Simulation summary

formula  symmetry  case  theory  remark  calculated smallest direct gap [eV]  experiment
ZrS3  P21/m  -  HSE06@PBE  -  2.197  smallest direct gap 2.57 eV (ZrSe3 type, single crystal, E perpendicular to b, optical absorption)
2H-WSSe  -  (0001)-plane biaxial strain: +2%, cell clamped out of plane  HSE06@PBE  -  1.954  WSSe (alloy, P63/mmc): optical gap 1.77 eV (1 layer, micro-photoluminescence peak)
ordered Ga0.5Al0.5N  P3m1  -2.4% (10-10) biaxial strain  GLLB-SC  -  4.364  -
wurtzite GaN  P63mc  +1.5% (0001) biaxial strain  DFT-PBEsol  -  1.498  unstrained GaN (wurtzite, P63mc): band gap 3.4 eV (at Γ)
wurtzite CdS  -  -  PBE0@PBE  -  2.825  band gap 2.42 eV (wurtzite, at Γ)
zinc blende GeC  -  -1% (001) biaxial strain  HSE06@PBE  -  4.678  -
cubic TiSrO3  -  -1% (110) biaxial strain  GLLB-SC  -  4.116  unstrained TiSrO3 (Pm-3m): smallest direct gap 3.74 eV (photoelectrolysis quantum efficiency)
Y2GeSiO7  Cm  -1% (001) biaxial strain  DFT-PBEsol  -  4.524  -
ReVS4  -  2D sheet, uniaxial strain εxx = +4.5%, x ∥ shortest lattice vector  DFT-r2SCAN  -  1.214  -
VAgO3  Fd-3m  using the AgSbO3 cell parameters  DFT-r2SCAN  -  1.257  -
AlGaIn2N4  P21  +4.5% [100]/[010] shear strain  DFT-HSE06  -  1.895  -
NaSb2NbO6  P4mm  -  GW (G0W0 from PBE)  -  1.922  -
Ge2InSbTe5  Cm  +4.5% (100) biaxial strain  TASK  -  0.579  -
Cu3AsS4  P-43m  -  DFT-r2SCAN  doubtful: the gap is so narrow that the bands may be crossed or inverted  0.102  Cu3AsS4 (Pmn21): smallest direct gap 1.44 eV (optical and photocurrent spectra)
In2Cu2SSe3  C2  -  DFT-HSE06  -  0.581  CuInSe1.5S0.5 (alloy, I-42d): band gap 1.1 eV (film, 295 K, optical transmission)
GaS  P-6m2  -  PBE0  -  3.189  GaS (P63/mmc): smallest direct gap 2.79 eV (powder, diffuse reflectance)